Calculated properties

crystal, symmetry, case, theory, remark, volume [Å³ per atom], measured
AgCo2Sn4, "R-3m, No. 166", -, DFT-PBEsol, -, 19.1, -
Sr2ScRuO6, C2/m, -, DFT-HSE06, -, 12.6, -
MnTiF6, "P-1, No. 2", -, MACE-MPA-0 (machine-learned potential), -, 16.2, -
Mo2CrNbN4, P-3m1, -, BLYP, -, 10.3, -
Mn2FeSn3, "Cmmm, No. 65", -, PET-OMat-S (machine-learned potential), -, 18.6, -
Ta2VO6, "P42/mnm, No. 136", +1% (100) biaxial strain, DFT-PBEsol, not the ground state, 11.4, unstrained Ta2VO6 (P42/mnm): volume 11.05 Å³/atom (diffraction)
Cd3Zn3SeTe5, P2/m, at 4.5 GPa, DFT-r2SCAN, -, 23.5, -
Cu5Zn2Al, "I4/mmm, No. 139", -, r2SCAN+SOC, -, 12.3, -
NbPd, "P4/mmm, No. 123", -, DFT-r2SCAN, -, 16.1, -
AuAgSn4, "P4/mmm, No. 123", -, DFT-r2SCAN, -, 25.4, -
V2Ir, "I4/mmm, No. 139", -, DFT (LDA), -, 12.9, -
Zr2WAl2, "P4/mbm, No. 127", -, DFT-r2SCAN, -, 18.5, -